DFT results

| Compound | Space group | System | Method | Volume [Å³/atom] | experimental value |
|---|---|---|---|---|---|
| Ti2IrNiSi2 | P21/m | -0.75% uniaxial strain parallel to [001] | r2SCAN meta-GGA | 13.7 | - |
| MoZrCN | P4/mmm | - | PET-OMAD-S (machine-learned potential) | 11.0 | - |
| Hg3SeTe2 | P3m1 | - | DFT (PBEsol) | 32.7 | - |
| NbW3Se5Te3 | Cm | - | rev-vdW-DF2 | 23.4 | - |
| ScCrC2 | P63/mmc | - | BLYP | 10.7 | - |
| tungstic oxide | P4/ncc | at a pressure of 8 GPa | MACE-MPA-0 (machine-learned potential) | 13.2 | WO3 (P4/ncc) at ambient pressure: volume = 13.74 Å³/atom (diffraction) |
| Pb2SnTiO6 | P4mm | - | DFT (PBEsol) | 13.2 | - |
| Zn2SeTe | Pm | under biaxial strain of -1.5% in the (001) plane | PET-OMat-S+D3(BJ) (machine-learned potential) | 24.8 | - |
| Mo4SSe7 | Cm | -1.6% uniaxial strain parallel to [010] | PET-OMat-S+D3(BJ) (machine-learned potential) | 19.3 | - |
| NiAs-type scandium monotelluride | - | - | MACE-MPA-0 (machine-learned potential) | 25.6 | - |
| rocksalt gallium mononitride | - | - | MACE-MPA-0 (machine-learned potential) | 9.7 | GaN (P63mc): volume = 11.52 Å³/atom (diffraction) |
| TaWMo2Se8 | P-6m2 | - | PBE+D3(BJ) | 20.2 | - |
| GeSi2 | I-4m2 | +2% uniaxial strain parallel to [001] | PET-OMAD-S (machine-learned potential) | 21.0 | - |
| Dy2Mn2O7 pyrochlore | - | - | PBE+U | 11.4 | - |
| TaNbNi6 | P4/mmm | - | PET-OMat-S (machine-learned potential) | 12.5 | - |
| Ge3Si3N8 | Imm2 | - | DFT-LDA | 8.9 | - |